Simulation summary

r2SCAN run on Fe4ScB (P6/mmm, #191) finished: net moment = 1.38 μB/atom
HSEsol run on ZrTe3O8 (Ia-3, #206) finished: volume = 14.8 Å³/atom; vs experiment: volume = 15.06 Å³/atom (293 K, diffraction)
r2SCAN+rVV10 run on Bi4CuNiMg2Dy2 (R3m, #160), (10-17) surface, no spin finished: surface energy = 0.99 J/m2
r2SCAN run on lanthanum dialuminide (LaAl2) (P63/mmc, #194) finished: shear modulus = 42 GPa, Young's modulus = 105 GPa
r2SCAN run on CaRhO3 (P21/m) finished: density = 5.69 g/cm³, energy above competing phases = -23 meV/atom, cohesive energy = 5.13 eV/atom, states at Fermi level = 0.20 per eV per atom
r2SCAN run on antiperovskite InFe3N, (310) surface finished: surface energy = 1.29 J/m2
r2SCAN+rVV10 run on SnMgLi2Se4 (Aem2, #39) finished: volume = 25.4 Å³/atom
r2SCAN+rVV10 run on MnNiF8 (C2/m, #12) (remark: the magnetic order is undecided) finished: net moment = 0.10 μB/atom
r2SCAN run on PtNiW (Pnma, #62) finished: bulk modulus = 292 GPa
r2SCAN run on Ba2PbO6S (Cmc21, #36), (010) surface finished: ionization energy = 4.73 eV
r2SCAN run on Sr19O20 (P4/nnc, #126) finished: energy of formation = -2.81 eV/atom
r2SCAN+rVV10 run on indium (In) (Cmcm, #63) finished: energy above competing phases = -7 meV/atom, states at Fermi level = 0.41 per eV per atom